SevenNet-l3i5 (machine-learned potential) run on SrZrNi4P4 in C2/m, No. 12, 3 GPa finished: V/N = 13.9 Å3/atom
revTPSS run on TaNbCN in R3m (remark: doubtful: it includes the strain energy of another functional's geometry) finished: ΔH_f = -0.91 eV per atom
DFT-PBE run on ScZn2Se3F in P-6m2, No. 187 finished: calculated minimum vertical band gap = 1.274 eV
MACE-MPA-0 (machine-learned potential) run on VTa2C3 in P-3m1, No. 164 finished: modulus of rigidity (Hill average) = 199.1 GPa, VRH-averaged elastic modulus E = 496.8 GPa, elastic stiffness c11 = 589.7 GPa, elastic stiffness c12 = 183.2 GPa, elastic stiffness c13 = 216.0 GPa, elastic stiffness c33 = 545.1 GPa
r2SCAN+D3(BJ)+SOC run on ordered W0.5Mo0.5S2 in P-3m1, No. 164 finished: calculated minimum vertical band gap = 1.385 eV; vs lab value: W0.5Mo0.5S2 (alloy, 2H, P63/mmc): smallest direct gap = 1.94 eV (80 K, reflectance spectroscopy)
GFN1-xTB (tight binding) run on ordered InP0.25As0.75 in R3m, No. 160, -2.4% [11-20] uniaxial strain finished: V/N = 27.5 Å3/atom
DFT (r2SCAN) run on LiNiAl2 in Fm-3m, No. 225 finished: density of states within about 0.2 eV of the Fermi energy = 0.241 states/eV per atom, mean carrier speed at the Fermi energy = 9.644 10⁵ m/s
DFT-PBEsol run on In2GaP3 in Imm2, No. 44, +1.6% [010] uniaxial strain finished: lowest optical phonon frequency at Γ (imaginary shown as negative) = 66.68 1/cm
DFT-PBE run on La2Pd4Ga3Al3 in P6/mmm, -1% biaxial strain in the (10-10) plane finished: density of states within about 0.4 eV of the Fermi energy = 0.445 states/eV per atom, strain energy per atom = 2.384 meV/atom, mean in-plane normal stress in the tension-positive convention = -2.037 GPa
PET-OMAD-S (machine-learned potential) run on MgGePSb in R3m finished: V/N = 26.3 Å3/atom
DFT (LDA) run on Ta2VN3 in P-6, No. 174, -2.25% equibiaxial strain in (0001), other strain components zero finished: calculated electronic band gap = 0.00 eV
PBE+D3(BJ) run on MoVS2Se2 in P3m1, +3% biaxial strain in the (0001) plane finished: maximum local spin moment = 0.740 μB, strain energy per atom = 21.30 meV/atom, mean in-plane normal stress in the tension-positive convention = 6.161 GPa
vdW-DF run on Cs2Ni2Cl3I3 in Cm, spins alternating (001) planes finished: maximum local spin moment = 1.370 μB, energy with respect to the ferromagnetically initialized state = -2.00 meV per Ni atom
DFT-PBEsol run on Ge5C7 in Cm, No. 8 finished: density of states within about 0.4 eV of the Fermi energy = 0.191 states/eV per atom
DFT (r2SCAN) run on ordered CdSe0.25Te0.75 in Pmm2, No. 25, -4.5% equibiaxial strain in (100), other strain components zero finished: m_h* (harmonic average over directions) = 0.234 m_e, mean in-plane normal stress in the tension-positive convention = -5.261 GPa
DFT-PBE run on InN in P63/mmc finished: ΔH_f = 0.49 eV per atom; vs lab value: InN (wurtzite, P63mc): formation enthalpy = -21 kJ/mol, or -0.109 eV/atom (298 K)
DFT-PBEsol run on CuTa3O8 in Pmmn finished: ΔH_f = -2.48 eV per atom
DFT (LDA) run on FeAl2F9 in P-3m1, No. 164, ε_biax = -2% in the (0001) plane finished: maximum local spin moment = 4.310 μB
PBE+U run on K2CoF5 in C2/m finished: maximum local spin moment = 3.230 μB
LAK run on AlTe, sheet finished: valence band maximum below the vacuum level = 4.95 eV
LAK run on CsBa2PCl2 in P-6m2, No. 187 (remark: doubtful) finished: m_h* (harmonic average over directions) = 3.880 m_e
HSE06@PBE run on ZnSnO2 in P21/m, No. 11 finished: calculated minimum vertical band gap = 2.218 eV
PBE+D3 run on CdI2-type tin(IV) selenide, [1-100]–[11-20] shear strain: +3% (remark: without LO-TO splitting) finished: highest phonon wavenumber at q = 0 (without LO–TO splitting) = 238 1/cm
rev-vdW-DF2 run on WMoS2Te2 in P-6m2 finished: ΔH_f = -0.51 eV per atom